Simulation summary

| Formula | Symmetry | Case | Method | Remark | Result | observed |
|---|---|---|---|---|---|---|
| Mo2Fe3Co2Ni3 | Pm | 1 + 1 superlattice | MACE-MPA-0 (machine-learned potential) | - | bulk modulus B_0 190 GPa | - |
| hafnium germanate (HfGeO₄) | I4₁/amd | - | PBEsol | - | hole effective mass (harmonic mean over directions) 2.311 m0 | - |
| rock salt indium monophosphide | Fm-3m | - | LDA | - | Voigt-Reuss-Hill Poisson ratio ν_VRH 0.292; polycrystalline longitudinal sound velocity 4.818 km s⁻¹; shear sound speed (polycrystalline) 2.610 km s⁻¹; Debye temperature from elastic constants 318.0 K | InP (F-43m): Poisson's ratio 0.292 (isotropic average of measured elastic constants), longitudinal speed of sound 5.13 km/s, Debye temperature 420 K; InP (zincblende, F-43m): transverse speed of sound 3.1 km/s (300 K) |
| CaMnSbH | P4/nmm | - | PBEsol | not the ground state | theoretical density 5.449 g/cm^3; mean nearest-neighbour (NN) spacing 2.425 Å; length of lattice vector a 3.986 Å; cell parameter along the c axis 8.355 Å; mean interatomic distance between antimony and its 4 nearest neighbouring atoms 2.566 Å | - |
| intermetallic AgHfZrPd | P4mm | - | HSE06 | doubtful: it includes the strain energy of another functional's geometry | formation enthalpy -0.46 eV per atom | - |
| Zr4Ag | I4/mmm | - | EAM (force field) | - | V/N 22.1 Å3/atom | - |
| antiperovskite AlY₃C | - | - | r2SCAN | - | theoretical density 4.348 g/cm^3; mean nearest-neighbour (NN) spacing 2.646 Å; length of lattice vector a 4.888 Å; mean interatomic distance between aluminum and its 12 nearest neighbouring atoms 3.456 Å | a = 4.89 Å (perovskite) |
| intermetallic PdAu | Fd-3m | SL with (m, n) = (2, 2) | r2SCAN | - | V/N 16.4 Å3/atom | - |
| yttrium nickel antimonide YNi₂Sb | P6₃/mmc | - | r2SCAN | - | formation enthalpy -0.63 eV per atom | - |
| ordered Zn₀.₅Cd₀.₅S₀.₅Se₀.₂₅Te₀.₂₅ | C2 | SL with (m, n) = (1, 1) | BLYP | doubtful: it includes the strain energy of another functional's geometry | formation enthalpy -0.65 eV per atom | - |
| ordered Ba₀.₅Sr₀.₅ZrAs₂ | P-6m2 | SL with (m, n) = (1, 1) | r2SCAN | - | formation enthalpy -1.35 eV per atom | - |
| Cs₂AuCuTeSe | C2/m | SL with (m, n) = (2, 2) | r²SCAN+D4 | - | V/N 40.1 Å3/atom | - |
| intermetallic FeRhPt | I4mm | - | v2-sregTM | not the ground state | calculated bandgap 0.00 eV | - |
| barium tin lead oxide Ba₂SnPbO₆ | P4/mmm | SL with (m, n) = (2, 2) | HISS | - | V/N 14.5 Å3/atom | - |
| tetragonal scheelite bismuth vanadium tetraoxide | I4₁/a | - | HSE06 | - | V/N 12.7 Å3/atom | BiVO4 (Pbcn): volume 13.46 Å³/atom (diffraction) |
| Zr₂NbVC₂N₂ | P2/m | SL with (m, n) = (2, 2) | TPSS | - | density of states N(E) averaged over approximately E_F ± 0.4 eV 0.425 states/eV per atom | - |
| MgCdTeSe | P4mm | 2 + 2 superlattice | PBEsol | - | V/N 24.1 Å3/atom | - |
| NbNi | P4/mmm | - | SevenNet-l3i5 (machine-learned potential) | doubtful: it relaxed to a cell whose proportions differ from the given one's by over 8% | formation enthalpy -0.11 eV per atom | NbNi (phase not stated): formation enthalpy -45.2 kJ/mol |
| ordered AlAs₀.₅P₀.₅ | P-6m2 | SL with (m, n) = (1, 1) | PBEsol | - | density of states N(E) averaged over approximately E_F ± 0.4 eV 0.214 states/eV per atom; highest Γ-point phonon frequency of the simulation cell 388.8 cm⁻¹ | - |
| iron dichloride (FeCl₂) | - | isolated sheet, parallel-stacked bilayer with Cl directly above non-interfacial Cl | HSEsol | doubtful: the run may have ended in a false, metastable or unconverged electronic or spin state | calculated bandgap 0.00 eV | - |
| cobalt aluminum germanide CoAlGe | P4/nmm | - | PBEsol | - | formation enthalpy -0.38 eV per atom | - |
| Al₆BiSbTe₄ | P4/mmm | SL with (m, n) = (1, 1) | PET-OMAD-S (machine-learned potential) | - | bulk modulus B_0 58 GPa | - |
| Mo₂BC₂ | Imm2 | - | optPBE-vdW | - | density of states N(E) averaged over approximately E_F ± 0.4 eV 0.527 states/eV per atom | - |
| SnPbBi₂O₄Cl₂ | Amm2 | - | MACE-MPA-0 (machine-learned potential) | - | Debye temperature from elastic constants 183.1 K | - |
| hafnium cobalt antimonide Hf₂CoSb | P2₁/m | - | PBEsol | - | density of states N(E) averaged over approximately E_F ± 0.4 eV 0.694 states/eV per atom | - |
| ordered NiPdGe₀.₅Si₀.₅ | P4mm | SL with (m, n) = (1, 1) | r2SCAN | - | density of states N(E) averaged over approximately E_F ± 0.4 eV 0.454 states/eV per atom | - |
| calcium magnesium tantalum nitride CaMgTaN₃ | C2 | - | HSE06 | - | V/N 13.9 Å3/atom | - |
| intermetallic Co₂NiAl | Fm-3m | - | r2SCAN | doubtful: it includes the strain energy of another functional's geometry | formation enthalpy -0.20 eV per atom | - |
| Nb4PdIn | Cmmm | - | PET-OMAD-S (machine-learned potential) | - | bulk modulus B_0 154 GPa | - |
| intermetallic MnRhCoAl | F-43m | - | LDA | - | density of states N(E) averaged over approximately E_F ± 0.4 eV 0.618 states/eV per atom; spin polarization near the Fermi level 78.85 %; arithmetic mean of the Voigt and Reuss shear moduli 107.3 GPa; E_VRH 278.6 GPa; C11 323.2 GPa; C12 184.1 GPa | - |
| FeSi2 | P4/mmm | - | WC | - | density of states N(E) averaged over approximately E_F ± 0.4 eV 0.410 states/eV per atom | - |
| V5Cu | P4/mmm | - | r2SCAN | - | density of states N(E) averaged over approximately E_F ± 0.4 eV 1.234 states/eV per atom | - |